Computed values

According to MS0, a rhombohedral KTaO₃(112̄0) slab (space group No. 148) (10.9 Å film) has a calculated smallest direct gap of 4.883 eV. Experimentally, bulk KTaO3 (Pm-3m) has a smallest direct gap of 4.35 eV (single crystal, spectroscopic ellipsometry).

At the PBEsol level, a neutral vacancy on the niobium sublattice (site 1 of 2) in rhombohedral Hf₂Nb₂TiC₅ (space group No. 160) (40-atom cell, from the pure elements) shows a formation energy of 7.5 eV.

According to HSE06, a tetragonal Mn₂FePtNi₂(110) slab (space group No. 99) (3.8 Å film) (remark: doubtful: the run may have ended in a false, metastable or unconverged electronic or spin state) has a net magnetic moment of 2.4 μB per atom.

According to HSE06, triclinic Zn₂Sn₂BiAsSb₂ (space group No. 1) (remark: doubtful: it includes the strain energy of another functional's geometry) has a formation energy of -0.1 eV per atom.

At the r²SCAN level, K substituting for La (next to 2 Ge and 1 In) in La4InGe (space group P21/m) (1 in 16) shows a density of states within about 0.4 eV of the Fermi level of 0.986 states/eV per atom.

At the r²SCAN level, a rhombohedral Cd₃Zn₂SSe₄(112̄0) slab (space group No. 160) (4.1 Å film) shows a surface energy of 0.3 J/m².

At the PBEsol level, neutral arsenic on the phosphorus site (next to 1 Al and 3 Ga) in monoclinic Ga₅Al₃P₂As₆ (space group No. 6) (32-atom cell, from the pure elements) shows a formation energy of 0.2 eV.

According to r²SCAN, hexagonal BaCdOPo (space group No. 186) has a hole mass (harmonic mean over directions) of 0.260 m_e.

At the LDA level, orthorhombic BaAl₄S₇ (space group No. 31) shows a calculated widest gap near the Fermi level of 3.006 eV and a calculated gap between filled and empty levels of 3.006 eV.

At the LDA level, a neutral O interstitial in CdZnTe2 (space group P-4m2) (32-atom cell, from the pure elements) (remark: doubtful: it includes the strain energy of another functional's geometry) shows a formation energy of -1.1 eV.

At the SG4 level, a neutral C interstitial in LaZnRhGe2 (space group I-4m2) (25-atom cell, from the pure elements) (remark: doubtful: it includes the strain energy of another functional's geometry) shows a formation energy of 2.7 eV.

At the r²SCAN level, monoclinic Mn₃Fe₄ (space group No. 12) shows a density of states within about 0.2 eV of the Fermi level of 0.950 states/eV per atom, a spin polarisation near the Fermi level of 58.26 % and a largest spin moment on one atom of 2.332 μB.

At the r²SCAN level, tetragonal MgAgBi (space group No. 129) shows a density of states within about 0.4 eV of the Fermi level of 0.184 states/eV per atom.

According to HSE06, the (101) surface of Mn2Co4Ga2C (space group I4/mmm) (8.4 Å film) (remark: doubtful: it includes the strain energy of another functional's geometry) has a surface energy of 1.3 J/m².

At the MACE-MPA-0 (machine-learned potential) level, a manganese substitutional on tantalum (site 2 of 3) in tetragonal Ta₅Rh (space group No. 123) (1 in 20) shows a substitution energy of 0.6 eV.

According to LDA, a nitrogen substitutional on oxygen in rhombohedral La₃ScO (space group No. 166) (1 in 7) (remark: doubtful: it includes the strain energy of another functional's geometry) has a substitution energy of 3.1 eV.

According to r²SCAN, monoclinic MoNi₄ (space group No. 12) has a net magnetic moment of 0.5 μB per atom.

According to HISS+SOC, a cubic Fr₂ScAgCl₆(110) slab (space group No. 225) (7.3 Å film) has a calculated band gap of 5.4 eV.

According to LDA, tetragonal Ca₂Au₄Ga₃Sn (space group No. 115) has a density of states within about 0.4 eV of the Fermi level of 0.415 states/eV per atom.

According to DD-RSH-CAM+SOC, a neutral vacancy on the oxygen sublattice in orthorhombic LaGaOSe₂ (space group No. 29) (40-atom cell) has a calculated gap between filled and empty levels of 1.013 eV.

According to PBEsol, a sulfur substitutional on oxygen (2-fold site) in orthorhombic Al₅N₃O₃ (space group No. 25) (1 in 12) has a substitution energy of 3.2 eV.

At the PBEsol+DMFT level, orthorhombic PdCrO₄ (space group No. 65) shows a largest lasting moment of a d shell in the paramagnet of 1.971 μB, a largest instantaneous moment of a d shell of 2.386 μB and a mass enhancement of the quasiparticles of 2.495.

According to rVV10, an ultrathin sheet of monoclinic Mo₃S₃SeTe₂ (space group No. 8) (1 layer) has a formation energy of -0.5 eV per atom.

According to HSE06, a tetragonal TiIrAl₂(100) slab (space group No. 119) (7.8 Å film) has a work function of 4.4 eV.

At the HSE06 level, CsAlF4 (space group P-62m) shows a calculated widest gap near the Fermi level of 9.332 eV and a calculated gap between filled and empty levels of 9.332 eV.

At the TM level, neutral platinum on the rhodium site in trigonal Rh₂Pt (space group No. 164) (27-atom cell, Pt-rich) (remark: doubtful: it includes the strain energy of another functional's geometry) shows a formation energy of -0.1 eV.

According to PBEsol, tetragonal BaIr₂B₂ (space group No. 139) has a volume of 17 Å³ per atom.

According to LDA, Mo substituting for V in MgVO3 (space group Cmcm) (1 in 6) has a calculated widest gap near the Fermi level of 2.524 eV and a calculated gap between filled and empty levels of 0.574 eV.

According to r²SCAN, a cadmium substitutional on aluminum in orthorhombic Nb₄AlC₂ (space group No. 63) (1 in 4) has a lattice constant a of 3.298 Å, a lattice constant b of 10.68 Å, a lattice constant c of 11.31 Å, a mean distance from the doped site to its 6 nearest neighbours of 2.739 Å and a change in volume per atom of 1.357 %.

According to PBEsol, a cubic Mo(001) slab (space group No. 223) (8.1 Å film) has a work function of 4.3 eV. In experiments on Mo (Im-3m), the work function is 4.5 eV (single crystal, (001) face, thermionic emission).

At the r2SCAN+D4 level, a tetragonal Rb₂TeO₂F₄(101) slab (space group No. 87) (10.2 Å film) shows a surface energy of 0.2 J/m².

According to OFR2, a neutral vacancy on the palladium sublattice in orthorhombic ZrPdSb (space group No. 62) (24-atom cell) has a density of states within about 0.4 eV of the Fermi level of 0.515 states/eV per atom.